According to r²SCAN, CuHg2AlSe4 in I-42m has a density of 6.623 g/cm³, a mean distance to the nearest neighbour of 2.483 Å, a lattice constant a of 5.828 Å, a lattice constant c of 11.92 Å and a mean distance from Se to its 4 nearest neighbours of 2.549 Å.

At the HSE level, PbSn$_{4}$SeTe$_{4}$ in I4mm shows a theoretical band gap of 0.34 eV.

At the PET-OMat-S (machine-learned potential) level, Ca$_{3}$Cd$_{2}$Sb$_{4}$ in C2/m shows a volume of 29.0 Å³ per atom.

At the GGA-PBEsol level, Mo$_{2}$Cu$_{3}$Ag$_{3}$ in Amm2 shows an elastic Debye temperature of 294.8 K.

At the LDA level, FePdPt$_{2}$ in P4/mmm (remark: doubtful: it includes the strain energy of another functional's geometry) shows a formation energy of -0.08 eV per atom.

At the vdW-DF3-opt2 level, AgCu2InSe4 in I-42m (remark: doubtful: it includes the strain energy of another functional's geometry) shows a formation energy of -0.21 eV per atom.

At the GGA-PBEsol level, ordered Ga$_{0.5}$Al$_{0.5}$Sb in R3m shows a shear modulus (Hill average) of 29.92 GPa, a Young's modulus (Hill average) of 75.53 GPa, an energy relative to the P-4m2 structure of -2.25 meV/atom, a Poisson's ratio (Hill average) of 0.262 and a Vickers hardness (empirical estimate) of 4.518 GPa. Measurements on Ga0.5Al0.5Sb (alloy, F-43m) find a Knoop hardness of 335 kgf/mm² (polycrystal).

According to r²SCAN, MgZn$_{3}$S$_{3}$Se in R3m (using the CdZn$_{3}$S$_{3}$Se cell parameters) has a theoretical band gap of 2.51 eV.

According to r2SCAN+rVV10, YHBrI in P6$_{3}$mc has a formation energy of -1.76 eV per atom.

At the r2SCAN+D3(BJ) level, ordered Ge$_{0.5}$Si$_{0.5}$C in R3m shows a volume of 11.6 Å³ per atom.

At the r²SCAN level, Au2AlBSe4 in I-4 shows a density of 7.210 g/cm³, a mean distance to the nearest neighbour of 2.257 Å, a lattice constant a of 5.744 Å, a lattice constant c of 10.44 Å and a mean distance from the Au site to its 4 nearest neighbours of 2.613 Å.

At the HISS level, CdZn$_{2}$Se$_{3}$ in P3m1 (3 GPa) shows a theoretical band gap of 2.41 eV.

According to optB88-vdW, Sc$_{2}$InAlN$_{4}$ in C2/m has a theoretical band gap of 1.59 eV.

At the LDA level, Cd$_{2}$Zn$_{2}$SeTe$_{3}$ in P$\bar{4}$m2 shows a mean electron effective mass of 0.06 electron masses.

At the LDA level, Ca6AlPbO2 in Fm-3m shows a formation energy of -1.65 eV per atom.

At the LDA level, PdTl$_{2}$F$_{6}$ in Fm$\bar{3}$m shows a volume of 15.5 Å³ per atom.

According to vdW-DF3-opt1, LaPd$_{2}$Au in P4/mmm has a formation energy of -0.73 eV per atom.

At the HSE level, BaLaNaS$_{3}$ in Cmcm shows a theoretical band gap of 2.97 eV.

According to r²SCAN, PtPdCoNi in Imma has a mean distance from Co to its 12 nearest neighbours of 2.660 Å.

At the HSE level, Ni$_{2}$SiO$_{4}$ in Fd$\bar{3}$m shows a largest spin moment on one atom of 1.742 μB. When Ni2SiO4 (Pnma) is measured, the ordered moment is 2.08 μB (for Ni, 2 K, neutron powder diffraction).

At the GGA-PBEsol level, YInO$_{3}$ in Pna2$_{1}$ (using the BiInO$_{3}$ cell parameters) shows a theoretical band gap of 2.24 eV. When unstrained YInO3 (P63cm) is measured, the band gap is 3.8 eV (powder, diffuse reflectance edge).

According to rev-vdW-DF2, CaScS$_{2}$ in R$\bar{3}$m has a density of states within about 0.2 eV of the Fermi level of 0.421 states/eV per atom and a mean Fermi velocity of 5.130 10⁵ m/s.

At the HSE level, CoPt$_{8}$ in I4/mmm (5 GPa) shows a density of states within about 0.2 eV of the Fermi level of 0.597 states/eV per atom, a spin polarisation near the Fermi level of -0.15 % and a largest spin moment on one atom of 2.505 μB.

At the GGA-PBEsol level, K$_{2}$NaLiZn$_{2}$Te$_{4}$ in C222 shows a static dielectric constant of 14.9.